DFT results

Within LDA, Al4MoNbRh2 [P-4m2] is found to have a DOS within ~0.2 eV of EF of 0.744 states/eV per atom. Within M06-SX, L21 AlCo2Ta is found to have a DOS within ~0.2 eV of EF of 0.141 states/eV per atom, a spin polarization around the Fermi energy of 56.02 % and a largest single-site spin moment (m_max) of 1.417 μB. In the lab, it shows an ordered moment of 0.75 μB (for Co). Ba2O6RuSc [Fm-3m] was studied in vdW-DF-cx+U (remark: not the ground state), where its DOS within ~0.2 eV of EF equals 0.308 states/eV per atom, its spin polarization around the Fermi energy equals 41.32 % and its largest single-site spin moment (m_max) equals 1.675 μB. Experimentally, it has an ordered moment of 2.04 μB (for Ru, 3 K, neutron powder diffraction). BaZn [Pm-3m] was studied in MS1, where its DOS within ~0.2 eV of EF equals 0.774 states/eV per atom and its average Fermi velocity equals 6.139 10⁵ m/s.